TiSnTaS₆, ultrathin sheet by SCAN -> density of states within about 0.2 eV of the Fermi level 0.195 states/eV per atom
AlBN2 (P-6m2) by rVV10 -> formation energy -0.54 eV/atom
alpha-quartz silicon dioxide (P3₁21, #152), +2% (0001) biaxial strain, out-of-plane dimension fixed by non-SCC DFTB (tight binding) -> energy relative to the unstrained cell 2.231 meV/atom, mean in-plane stress, positive in tension 1.403 GPa
Sn (tin) (Pm3̄m, #221), at 1 GPa by r²SCAN (remark: doubtful) -> density of states within about 0.2 eV of the Fermi level 0.542 states/eV per atom, mean Fermi velocity 13.70 10⁵ m/s
MgZn₂O₃ (Cm, #8), Cm chemical order, 39% hetero-pairs by HSE06@PBE -> calculated band gap 3.28 eV; vs experimental value: MgZn2O3 (alloy, P63mc): band gap 3.99 eV (film, optical transmission)
ordered AlTa₀.₅Nb₀.₅O₄ (Cm, #8), -4.5% axial strain along [010] at fixed cross-section by PW91 -> calculated band gap 3.75 eV
BiVSe₄ (P2₁/m, #11), relaxed from P21/m by GGA-PBEsol -> formation energy -0.29 eV/atom
loellingite iron diarsenide by GGA-PBE (remark: doubtful: the gap is so narrow that the bands may be inverted) -> hole mass (harmonic mean over directions) 0.631 m_e